Simulation summary

A-type Y₂O₃ was studied in DFT (PBEsol), where its lowest optical phonon frequency at Γ (imaginary shown as negative) equals 140.1 cm⁻¹, its mean electronic dielectric constant ε_∞ equals 4.503, its mean long-wavelength refractive index equals 2.122 and its signed birefringence (n_ε − n_ω) equals -0.042. Experimentally, Y2O3 (Ia-3) has an electronic permittivity of 3.72 (square of refractive index) and a refractive index of 1.92 (average index). BiO₂ (P4₂/mnm) (started as rutile) was studied in WC (remark: doubtful: it includes the strain energy of another functional's geometry), where its energy difference ΔE with respect to the fluorite structure equals -58.82 meV per atom. Within DFT (r2SCAN), NbSb2 (C2/m) (-1.2% biaxial strain in the (010) plane) is found to have a length of lattice vector a of 10.16 Å, a lattice parameter b of 3.708 Å, a cell length c of 8.296 Å, a ρ of 8.260 g/cm3, a mean distance to the closest neighbouring atom of 2.848 Å and a shortest Sb–neighbor distance in the first coordination shell of 2.785 Å. In the lab, NbSb2 (C2/m) shows a = 10.237, b = 3.631, c = 8.331 Å (polycrystal, 295 K, X-ray diffraction, on the paper's own axes). In the lab, unstrained NbSb2 (monoclinic, C2/m) shows a density of 8.22 g/cm³. Co₃Pt₂Ni₃ (Pm) (+4.5% uniaxial strain along [010]) was studied in EAM (force field), where its atomic volume equals 12 Å³/atom. Within DFT (PBE), Cr₂Tl (I4/mmm) (+3% biaxial strain in the (001) plane) is found to have a near-Fermi-level density of states (DOS, window half-width ≈ 0.2 eV) of 1.048 states/eV per atom, an avg. Fermi velocity v_F of 2.725 10⁵ m/s, a strain energy of 15.89 meV per atom and a direction-averaged in-plane stress σ_ip (positive for tension) of 5.723 GPa. A sheet of PbSnO₂ (-0.75% uniaxial strain along a shortest lattice vector) was studied in revPBE, where its strain energy equals -0.007 meV per atom and its uniaxial stress (tension positive) equals 0.004 N/m. PdNi (R3̄m) was studied in LAK, where its theoretical E_g equals 0.0 eV. bcc Ta was studied in CHGNet 0.3.0 (machine-learned potential), where its polycrystalline P-wave velocity equals 3.755 km s⁻¹, its S-wave velocity of the polycrystalline material equals 1.282 km s⁻¹ and its Debye temperature derived from elastic moduli equals 164.6 K. Experiment gives it a longitudinal speed of sound of 4100 m/s (bcc), a transverse speed of sound of 2090 m/s (isotropic, derived from tabulated elastic moduli) and a Debye temperature of 240 K (low-temperature value). Within MS2, AgH₄AsO₄ (P2/m) is found to have a theoretical min. direct gap of 1.426 eV. TiLi₃ (Pm3̄m) was studied in WC, where its theoretical E_g equals 0.0 eV. FeZnAsCl (Cm) was studied in DFT (LDA) (remark: doubtful), where its near-Fermi-level density of states (DOS, window half-width ≈ 0.4 eV) equals 0.929 states/eV per atom. Ti₃MoSi₄ (Pmmm) was studied in DFT (r2SCAN), where its atomic volume equals 14 Å³/atom. Bi2SSeTe (R3m) was studied in PBE+D3(BJ), where its ρ equals 7.542 g/cm3, its mean distance to the closest neighbouring atom equals 2.893 Å, its length of lattice vector a equals 4.186 Å and its cell length c equals 28.58 Å. Within DFT (PBEsol), SnSi3 (P-4m2) is found to have a stiffness matrix element C44 of 56.21 GPa, a ν_H of 0.245, a Vickers hardness predicted by an empirical model of 7.017 GPa, a polycrystalline P-wave velocity of 6.160 km s⁻¹, a S-wave velocity of the polycrystalline material of 3.579 km s⁻¹ and a Debye temperature derived from elastic moduli of 414.4 K. Within DFT (PBEsol), MgCdSe2 (R3m) (-0.5% biaxial strain in the (10-10) plane) is found to have an atomic volume of 27 Å³/atom. SrPbTi₂O₆ (P4mm) was studied in DFT (r2SCAN) (remark: doubtful), where its electron effective mass equals 0.71 m₀. Within DFT (LDA), hexagonal-diamond Ge (P6₃/mmc) is found to have an atomic volume of 22 Å³/atom. In the lab, Ge (Fd-3m) shows a volume of 22.63 Å³/atom (diffraction). Sc₅Ga₂N₇ (R3̄m) was studied in WC, where its theoretical E_g equals 0.5 eV. Within DFT (PBE), InAl₅As₆ (P31m) is found to have an atomic volume of 24 Å³/atom. Within DFT (r2SCAN), Na₄PtO₄ (I4/m) is found to have a theoretical E_g of 0.0 eV. Within DFT (PBE), ordered YNi₄Ga₀.₅Al₀.₅ (Cmmm) (remark: doubtful: it includes the strain energy of another functional's geometry) is found to have a formation energy from the elements of -0.5 eV per atom. ordered NaTa₀.₅Nb₀.₅O₃ (R3) was studied in DFT (PBEsol) (remark: doubtful), where its directionally averaged hole effective mass (harmonic mean) equals 4.610 m₀. Within DFT (LDA), CdI2-type MgBr2 (P-3m1) (+0.5% biaxial strain in the (0001) plane) is found to have a theoretical E_g of 3.6 eV. When unstrained MgBr2 (P-3m1) is measured, the band gap is 8.2 eV. Ti₄GeC₃ (P4̄3m) was studied in PET-MAD-S 1.6 (machine-learned potential), where its formation energy from the elements equals -0.1 eV per atom.